DFT results

| Crystal | Symmetry | System | experimental value | Functional | V/N [Å^3/atom] |
|---|---|---|---|---|---|
| U16Co24Si7 | P-3m1 | no spin | - | r²SCAN | 13.9 |
| Mg36TcIr17 | P4/mmm | - | - | r²SCAN | 16.6 |
| Ag24Mg7InF48 | No. 2 | - | - | r²SCAN | 13.4 |
| CsYCdTe3 | No. 63 | - | - | r²SCAN | 38.4 |
| NdZn3V4O12 | No. 204 | - | - | r²SCAN | 10.1 |
| Ca4ZnIn3 | P4/mmm | - | - | r²SCAN | 27.3 |
| Zr30N36Cl | No. 8 | spin-paired calculation | - | r²SCAN | 12.9 |
| Rh3Cu2Sb | No. 189 | - | - | r2SCAN+rVV10 | 13.9 |
| CeAg3Te3 | No. 148 | - | - | r2SCAN+rVV10 | 28.2 |
| Y7Zr8IrN16 | No. 2 | - | - | r²SCAN | 13.0 |
| Ni2SnO4 | No. 227 | - | - | r2SCAN+U | 11.2 |
| In2Zr3Te6 | No. 12 | - | - | r2SCAN+rVV10 | 30.7 |
| CaCu4Al2 | No. 139 | - | - | r²SCAN | 14.9 |
| InAsS | No. 62 | - | - | vdW-DF3-opt2 | 24.6 |
| YPd4P2 | No. 136 | - | - | r²SCAN | 16.0 |
| MgNi2P | No. 62 | - | - | r²SCAN | 12.6 |
| AgCuIn2Te2S2 | No. 5 | - | - | r2SCAN+rVV10 | 26.7 |
| Ti3WRh2 | P-3m1 | - | - | r²SCAN | 14.9 |
| La5GeS4 | No. 87 | - | - | r2SCAN+rVV10 | 26.4 |
| LiGd5 | Pmma | - | - | r²SCAN | 31.6 |
| pyrochlore Nd2Pt2O7 | - | - | volume 12.80 Å³/atom (diffraction) | HSE06 | 12.7 |
| Ti6Ga2O | No. 164 | - | - | r²SCAN | 14.7 |
| Ni5ZnGa2 | Cmmm | - | - | r²SCAN | 11.4 |
| (NS2)8(AsF6)7(PF6) | No. 12 | - | - | rev-vdW-DF2 | 15.8 |